Calculations on cubic ZnMn₃C (space group #221) (transition: Curie) with PBE linear response yield a Weiss constant θ from linear-response Jij of -92 K.
Calculations on Mn7Cu2Bi8 (space group P-3m1) (transition: Curie) with PBE linear response yield a Weiss constant θ from linear-response Jij of 645 K and a spin-wave bandwidth (linear response) of 135 meV.
Calculations on RbFeF4 (space group P4/mbm) (transition: Néel) with PBE+U linear response yield a Weiss constant θ from linear-response Jij of -365 K, a spin-wave bandwidth (linear response) of 41 meV and a spin-wave velocity vsw from linear-response theory of 16.7 km/s.
Calculations on Fe4AlCr3O12 (space group R32) with r²SCAN linear response yield a Weiss constant θ from linear-response Jij of -893 K.
With r²SCAN linear response, we obtain for BaMnFeOSe2 (space group P21/m) (transition: Néel) a Weiss constant θ from linear-response Jij of -939 K, a spin-wave bandwidth (linear response) of 100 meV and a spin-wave velocity vsw from linear-response theory of 37.8 km/s.
With r²SCAN linear response, we obtain for tetragonal PdNiRb₂F₆ (space group #123) a Weiss constant θ from linear-response Jij of -626 K.
Calculations on tetragonal TlMnP (space group #129) with r²SCAN linear response yield a Weiss constant θ from linear-response Jij of -1965 K.
With r²SCAN linear response, we obtain for orthorhombic FeMnCsP₂ (space group #67) (transition: Néel) a Weiss constant θ from linear-response Jij of -3025 K, a spin-wave bandwidth (linear response) of 345 meV and a spin-wave velocity vsw from linear-response theory of 48.3 km/s.
Calculations on alpha-MnSe (transition: Néel) with r²SCAN linear response yield a Weiss constant θ from linear-response Jij of -341 K, a spin-wave bandwidth (linear response) of 22 meV and a spin-wave velocity vsw from linear-response theory of 11.9 km/s. Measurements on it find a Curie-Weiss temperature of -361 K (α, magnetic susceptibility).
Calculations on hexagonal VCsBr₃ (space group #194) (transition: Néel) with r²SCAN linear response yield a Weiss constant θ from linear-response Jij of -324 K.
Calculations on rhombohedral RhCuLa₂O₆ (space group #148) (transition: Curie) with PBE+U linear response yield a Weiss constant θ from linear-response Jij of 264 K, a spin-wave bandwidth (linear response) of 431 meV and a spin wave stiffness coefficient calculated by the linear-response method of 751 meV Å².
Calculations on CaMnAs2 (space group P21/m) (transition: Néel) with PBE linear response yield a Weiss constant θ from linear-response Jij of -3233 K.
Calculations on tetragonal FeSr₃O₅ (space group #123) (transition: Curie) with r²SCAN linear response yield a Weiss constant θ from linear-response Jij of 1037 K and a spin-wave bandwidth (linear response) of 309 meV.
With r²SCAN linear response, we obtain for orthorhombic CoCa₂LiN₂ (space group #47) (transition: Néel) a Weiss constant θ from linear-response Jij of -1044 K, a spin-wave bandwidth (linear response) of 537 meV and a spin-wave velocity vsw from linear-response theory of 281.7 km/s.
With PBE linear response, we obtain for tetragonal MnCaPF (space group #129) (transition: Néel) a Weiss constant θ from linear-response Jij of -4011 K.
With r²SCAN linear response, we obtain for KMn2FeS4 (space group P2/c) (transition: Néel) a Weiss constant θ from linear-response Jij of -2125 K.
With r²SCAN linear response, we obtain for NiTiN2 (space group R-3m) a Weiss constant θ from linear-response Jij of -101 K.
Calculations on Cs3Mn4Fe2Sb6 (space group C2/m) (transition: Néel) with r²SCAN linear response yield a Weiss constant θ from linear-response Jij of 638 K.
With r²SCAN linear response, we obtain for layered CrLiO₂ (transition: Néel) a Weiss constant θ from linear-response Jij of -359 K. In the lab, it shows a Curie-Weiss temperature of -620 K (from the magnetic susceptibility).
Calculations on tetragonal MnCl₂ (space group #136) (transition: Néel) with r²SCAN linear response yield a Weiss constant θ from linear-response Jij of -174 K and a spin-wave velocity vsw from linear-response theory of 8.2 km/s. Experimentally, MnCl2 (R-3m) has a Curie-Weiss temperature of 3.1 K (fit to data above 0 C, magnetic susceptibility).
Calculations on CoS2O7 (space group C2) (transition: Néel) with r²SCAN linear response yield a Weiss constant θ from linear-response Jij of -20 K, a spin-wave bandwidth (linear response) of 4 meV and a spin-wave velocity vsw from linear-response theory of 2.5 km/s.
With r²SCAN linear response, we obtain for rhombohedral H₃OCoBr₃ (space group #161) (transition: Néel) a Weiss constant θ from linear-response Jij of -329 K, a spin-wave bandwidth (linear response) of 59 meV and a spin-wave velocity vsw from linear-response theory of 26.8 km/s.
With PBE linear response, we obtain for half-Heusler NiMnSb (transition: Curie) a Weiss constant θ from linear-response Jij of 1221 K. Measurements on NiMnSb (F-43m) find a Curie-Weiss temperature of 910 K.
With r²SCAN linear response, we obtain for monoclinic CrLi₂F₄ (space group #12) (transition: Néel) a Weiss constant θ from linear-response Jij of -558 K, a spin-wave bandwidth (linear response) of 122 meV and a spin-wave velocity vsw from linear-response theory of 56.2 km/s.